PtCu₂ (P3̄m1, #164) / DFT (PBE) / a-axis lattice constant: 2.699 angstrom / lattice parameter c: 6.393 angstrom / ρ: 13.27 g cm⁻³ / mean nearest-neighbour (NN) spacing: 2.587 angstrom / smallest interatomic separation: 2.533 angstrom
α-SnO, two-dimensional crystal, 4-layer stack / PBE+D3(BJ) / ionization potential (IP): 4.19 eV [experiment: SnO (P4/nmm): ionisation energy = 4.65 eV (film, p-type, measured in air, photoelectron spectroscopy in air)]
BaS₂ (Cmcm, #63), (001) surface, 15.0 Å thick / PBE+D3(BJ) / surface formation energy: 0.52 J/m2
SiGe3O8 (P-4m2) / MACE-MPA-0 (machine-learned potential) (remark: doubtful: the cell and its end members may not have kept one structure) / enthalpy of mixing ΔH_mix from the Fd3̄m end members SiO₂ and GeO₂: 3.892 meV/atom
TiSn₃S₇Se, Sb_Sn (next to 5 S and 1 Se) in a sheet, 11.1% Sb-doped / DFT (r2SCAN) / workfunction: 5.94 eV
cubic Y2O3 (Ia-3), La substituting for Y (site 2 of 2), 1 in 16 / DFT (PBE) / a-axis lattice constant: 10.71 angstrom / mean dopant-site bond length (CN = 6): 2.414 angstrom / atomic volume change ΔΩ/Ω0: 1.297 %
B2NP (P3m1), (11-20) surface, 7.2 Å film / DFT (PBE) (remark: doubtful: it includes the strain energy of another functional's geometry) / surface formation energy: -0.08 J/m2
ordered Si₀.₅Ge₀.₅ (Amm2, #38), Co_Si (next to 4 Ge), -1.2% (100) biaxial strain ({110} of the parent cubic lattice), 1 out of 16 replaced / DFT (PBE) / substitutional energy: 1.37 eV
Mg2SiGeO6 (R3) / r2SCAN+rVV10 / calculated bandgap: 5.54 eV
Ta₂Si₃C₅ (P3m1, #156), B_C (site 5 of 5), 20% B-doped / DFT (PBE) (remark: doubtful) / average DOS within approximately ±0.4 eV of the Fermi level: 0.289 states/eV per atom
cryolite-type Na₃ScCl₆, (010) surface, 7.2 Å thick / DFT (PBE) / mean nearest-neighbour (NN) spacing: 2.516 angstrom / vertical distance between the film's topmost and bottommost nuclei: 7.564 angstrom / smallest interatomic separation: 2.360 angstrom
HfZrTiN₃ (Imm2, #44), (010) surface, 4.4 Å thick / DFT (r2SCAN) (remark: doubtful) / average DOS within approximately ±0.2 eV of the Fermi level: 0.459 states/eV per atom
Al₃AsSb₂ (Imm2, #44), (010) surface, 6.3 Å thick / DFT (PBEsol) / E_vac − E_CBM: 5.05 eV
CrSb2 (Pnnm) / SevenNet-0 (machine-learned potential) (remark: not the ground state) / volume: 22.8 Å³/atom [experiment: volume = 22.59 Å³/atom (diffraction)]
SnGe₄Se₂Te₃ (Cm, #8) / HSE06@PBE / calculated Eg^dir: 0.228 eV
VSnSSe₃ (Cm, #8), two-dimensional crystal, 2-layer stack / PBE+D3(BJ) / calculated bandgap: 0.00 eV